Calculated properties

Formula	Symmetry	System	experiment	Method	Remark	Calculated smallest direct gap [eV]
diamond (C)	-	+1% (111) biaxial strain, out-of-plane dimension fixed	unstrained C (diamond, Fd-3m): smallest direct gap = 7.2 eV (298 K)	HSE06@PBE	-	6.774
rocksalt AgI	-	-	AgI (wurtzite, P63mc): band gap = 2.8 eV (300 K)	HSE06@PBE	-	3.580
As2 Au1 K5	P6₃/mmc	+1.6% (101̄0) biaxial strain, out-of-plane dimension fixed	-	HSE06@PBE	-	0.937
4H-SiC	P6₃mc	-	SiC (cubic, F-43m): smallest direct gap = 6.0 eV (300 K)	PBE	-	3.435
Ga1 In3 Te4	P3m1	-3% (0001) biaxial strain, out-of-plane dimension fixed	-	HSE06@PBE	-	1.284
beta-CuBr	P63mc	-	CuBr (γ, cubic, F-43m): band gap = 3.08 eV (direct, at low temperature)	GW (G₀W₀@LDA)	-	1.286
S4 Sn1 Zr1	P2/m	pressurized to 1 GPa	-	HSE06	-	1.209
Cs2NaInCl6	Fm-3m	+1.6% biaxial strain in the (001) plane, other dimensions held	unstrained Cs2NaInCl6 (Fm-3m): optical gap = 4.9 eV (powder, UV-vis absorption)	PBE	-	3.139
hexagonal La₂O₃	-	-	La2O3 (C-form, Ia-3): optical gap = 5.6 eV (film, onset of strong absorption, UV absorption edge)	PBE	-	3.975
Cs2PNO6	Pm	-	-	PBE0@PBE	-	5.873
O1 S3 Zn4	P4̄3m	-	-	HSE06@PBE	-	2.170
bixbyite In₂O₃	Ia3̄	-2% equibiaxial strain in (001)	unstrained In2O3 (Ia-3): optical gap = 3.7 eV	PBEsol	-	1.074
Ge1 Sc2 Te4	-	isolated sheet	-	LDA	-	1.046
SnGeO4	P21/c	+1% biaxial strain in the (001) plane	-	vdW-DF2	doubtful: the gap is so narrow that the bands may be crossed or inverted	0.501
Ba2YNbO6	Fm-3m	on the lattice of Ba2ScNbO6	unstrained Ba2YNbO6 (Fm-3m): band gap = 3.8 eV (powder, diffuse reflectance)	GW (G₀W₀@PBE)	-	4.575
Cd1 S1 Se2 Zn2	Cm	-0.5% uniaxial strain parallel to [100]	-	PBE	-	0.983
InGa2Al3Sb6	Cm	-	-	PBEsol+D3(BJ)	-	0.573
TaNbSe5	Pmn21	-	-	PBE	-	0.668
F12 Pd1 Pt1 Rb4	R3̄m	pressurized to 6 GPa	-	HSE06@PBE	-	3.745
Hf1 O8 Ti1 Zr2	C222	-	-	LDA	-	2.958
Ga1 N5 Sc4	C2/m	-	-	HSE06	-	2.379
Cd1 O2 Sn1	P4mm	lattice fixed to that of PbSnO₂	-	mBJ	-	1.781
tetragonal PbTiO3	P4mm	-	-	GW (G₀W₀@PBE)	-	3.802
Ge2 Si3 Sn1	P3m1	+1.2% equibiaxial strain in (0001)	-	PBEsol0	-	1.134